First-principles data

Ta2Mo2S7Te (P3m1) | rev-vdW-DF2 | mean atomic volume 19.6 Å³/atom
LiMg2Sc2 (No. 139) | DFT-PBEsol | mean atomic volume 21.7 Å³/atom
La4PTe3 (Cmmm) | DFT (r2SCAN) | mean atomic volume 32.7 Å³/atom
tantalum diselenide (No. 166), +2.4% uniaxial strain along [1-100] | rev-vdW-DF2 | mean atomic volume 22.6 Å³/atom; vs experiment: unstrained TaSe2 (P63/mmc): volume = 21.58 Å³/atom (diffraction)
AuNb8 (No. 139), +1% biaxial strain in the (001) plane | HSE12s | mean atomic volume 17.9 Å³/atom
AgAl5IrY (No. 12), +2% uniaxial strain along [010] | SevenNet-0 (machine-learned potential) | mean atomic volume 18.4 Å³/atom
Ca2O4Ti (No. 91), +0.5% uniaxial strain along [001] | DFT-PBEsol | mean atomic volume 13.4 Å³/atom
O9Pb3Ti2Zr (No. 6), +2.4% uniaxial strain along [001] | DFT-PBEsol | mean atomic volume 13.2 Å³/atom
Hg3Mg3Se5Te (No. 12) | DFT-PBEsol | mean atomic volume 22.7 Å³/atom
Mn2WZn (No. 123) | r2SCAN-L (remark: doubtful) | mean atomic volume 13.3 Å³/atom
Al12CoPt3 (No. 123), -0.75% biaxial strain in the (001) plane | EAM (force field) | mean atomic volume 15.2 Å³/atom
Pt2S2Se4Ti (No. 164), +1% biaxial strain in the (0001) plane | r2SCAN+D3(BJ) | mean atomic volume 20.9 Å³/atom